Q: What does HSE06 give for hexagonal WO3 [P6/mmm]?
A: The formation energy from the elements is -2.07 eV/atom.
In experiments on WO3 (P21/c), the formation enthalpy is -842.9 kJ/mol, or -2.184 eV/atom.

Task: estimate the r2SCAN result for Ba2UCoO6 (barium uranium cobalt oxide) [Fm-3m].
Answer: formation energy from the elements -2.90 eV/atom

Task: estimate the LDA result for ordered Zr2Ge0.5Si0.5 [P4/mcc] (remark: doubtful: it includes the strain energy of another functional's geometry).
Answer: formation energy from the elements -0.80 eV/atom

Task: estimate the PBEsol result for intermetallic Fe6Co [R-3].
Answer: formation energy from the elements 0.00 eV/atom

Task: estimate the PBEsol result for chalcopyrite AgAlS2.
Answer: formation energy from the elements -0.76 eV/atom

Task: estimate the r2SCAN result for intermetallic Sr3MgIn [Cmcm].
Answer: formation energy from the elements -0.27 eV/atom

Q: What does PBEsol give for Ta3MoGa2C2 (tantalum molybdenum gallium carbide) [P3m1]?
A: The formation energy from the elements is -0.49 eV/atom.

Q: What does WC give for intermetallic Co5Pd4Ni [P3m1] (remark: doubtful: it includes the strain energy of another functional's geometry)?
A: The formation energy from the elements is 0.09 eV/atom.